| compound | symmetry | case | theory | result | experimental value |
|---|---|---|---|---|---|
| ilmenite cadmium metastannate | - | - | PET-OMat-S (machine-learned potential) | isotropic average of the lattice thermal conductivity tensor at room temperature 6.019 W/mK; κph(300 K) perpendicular to the c axis 6.568 W/mK; phonon thermal conductivity along the c-axis at room temperature 4.920 W/mK; direction-averaged lattice contribution to the thermal conductivity at room temperature with every element isotopically pure 6.099 W/mK | - |
| MgTe | F-43m | -2% uniaxial strain along [110] | PET-OMAD-S (machine-learned potential) | isotropic average of the lattice thermal conductivity tensor at room temperature 9.495 W/mK; direction-averaged lattice contribution to the thermal conductivity at room temperature with every element isotopically pure 9.804 W/mK | - |
| zinc-blende GaN | F-43m | - | r²SCAN | isotropic average of the lattice thermal conductivity tensor at room temperature 220.9 W/mK; direction-averaged lattice contribution to the thermal conductivity at room temperature with every element isotopically pure 316.5 W/mK | GaN (P63mc): thermal conductivity = 210 W/(m K) (300 K) |
| hexagonal ZnMg2O3 | P-6m2 | (0001) plane strained biaxially by +1% | r²SCAN | isotropic average of the lattice thermal conductivity tensor at room temperature 24.93 W/mK; κph(300 K) perpendicular to the c axis 22.93 W/mK; phonon thermal conductivity along the c-axis at room temperature 28.91 W/mK; direction-averaged lattice contribution to the thermal conductivity at room temperature with every element isotopically pure 25.72 W/mK | - |
| rhombohedral Ca2BN2I | R-3m | - | PET-OMAD-S (machine-learned potential) | isotropic average of the lattice thermal conductivity tensor at room temperature 4.051 W/mK; κph(300 K) perpendicular to the c axis 4.916 W/mK; phonon thermal conductivity along the c-axis at room temperature 2.319 W/mK; direction-averaged lattice contribution to the thermal conductivity at room temperature with every element isotopically pure 4.082 W/mK | - |
| monoclinic ordered Mg0.75Zn0.25O | C2/m | pressurized to 4.5 GPa | PET-OMat-S (machine-learned potential) | isotropic average of the lattice thermal conductivity tensor at room temperature 13.72 W/mK; direction-averaged lattice contribution to the thermal conductivity at room temperature with every element isotopically pure 14.28 W/mK | - |
| ferroelectric lithium tantalate | - | - | PET-OMat-S (machine-learned potential) | isotropic average of the lattice thermal conductivity tensor at room temperature 5.772 W/mK; κph(300 K) perpendicular to the c axis 4.898 W/mK; phonon thermal conductivity along the c-axis at room temperature 7.520 W/mK; direction-averaged lattice contribution to the thermal conductivity at room temperature with every element isotopically pure 5.782 W/mK | thermal conductivity = 4.4 W/(m K) (trigonal), thermal conductivity = 4.04 W/(m K) (single crystal, manufacturer's value), thermal conductivity = 4.2 W/(m K) (single crystal) |
| defect chalcopyrite cadmium indium telluride | - | - | PET-OMat-S (machine-learned potential) | isotropic average of the lattice thermal conductivity tensor at room temperature 2.266 W/mK; κph(300 K) perpendicular to the c axis 2.133 W/mK; phonon thermal conductivity along the c-axis at room temperature 2.533 W/mK; direction-averaged lattice contribution to the thermal conductivity at room temperature with every element isotopically pure 2.288 W/mK | thermal conductivity = 1.2 W/(m K) (300 K) |